Computed values

| Crystal | Space group | Case | observed | Theory | Calculated band gap [eV] |
|---|---|---|---|---|---|
| WSSe | #164 | uniaxially strained by +2% along [11-20] | WSSe (P3m1): optical gap 1.84 eV (film, 1 layer, photoluminescence band centre) | HSE06@PBE | 1.2 |
| Ta2Si | #140 | under biaxial strain of +2% in the (100) plane | unstrained Ta2Si (I4/mcm): band gap 0 eV (metallic, no gap) | DFT-PBE | 0.0 |
| AlCNi3 | #221 | under biaxial strain of -1.5% in the (001) plane | - | DFT (LDA) | 0.0 |
| Hf3SiO8 | #12 | - | - | DFT-HSE06 | 4.3 |
| Hf2BiKO6 | #38 | under biaxial strain of +1.5% in the (001) plane | - | DFT-PBE | 3.4 |
| CrMoC2 | #194 | biaxially strained by +1% in the (0001) plane, cell otherwise fixed | - | DFT-PBEsol | 0.0 |
| ordered Mg0.5Cd0.5Se0.75Te0.25 | #156 | - | - | PBE0 | 2.5 |
| SnTiS2Se2 | #12 | - | - | DFT-PBEsol | 0.0 |
| rutile GeO2 | - | under biaxial strain of +1% in the (001) plane | unstrained GeO2 (rutile, P42/mnm): band gap 4.68 eV (10 K, optical absorption) | GW (G0W0@PBEsol) | 3.5 |
| NbTaO5 | #10 | - | - | DFT-PBE | 2.6 |
| GeSi2N4 | #11 | under 5 GPa pressure | - | DFT-PBEsol | 3.9 |
| NiAs-type NiSe | - | under biaxial strain of +2% in the (0001) plane | - | AM05 | 0.0 |
| Au2PTe3I2 | #6 | biaxially strained by +2% in the (001) plane, cell otherwise fixed | - | DFT-PBE | 0.0 |
| AgCuS | Pnma | +1% uniaxial strain along [010] | unstrained AgCuS (room-temperature orthorhombic (beta), Cmc21): band gap 0.9 eV (optical diffuse reflectance) | WC | 0.7 |
| HfSi2O6 | C2 | - | - | GW (G0W0@PBEsol) | 7.4 |
| NbTiSi4 | #22 | under biaxial strain of +1% in the (100) plane | - | DFT-PBEsol | 0.0 |
| NbTaCN | #156 | under 5 GPa pressure | - | DFT-PBE | 0.0 |
| CaMg2AsBi | #156 | - | - | SCAN | 0.9 |
| Cd4HgSe2Te3 | Imm2 | - | - | HSE06+D3(BJ) | 1.0 |
| Ga3Ag3TaY | #115 | - | - | DFT-PBE | 0.0 |
| InCe3 | #221 | - | InCe3 (Cu3Au type, Pm-3m): band gap 0 eV (a metal, no gap) | DFT (LDA) | 0.0 |
| cubic ZrSrO3 | - | under biaxial strain of +3% in the (111) plane | - | GW (G0W0@PBE) | 4.4 |
| Ga2SbBi | #99 | - | - | LAK | 0.0 |
| AlKNa2F6 | #225 | - | - | HSE06@PBE | 7.5 |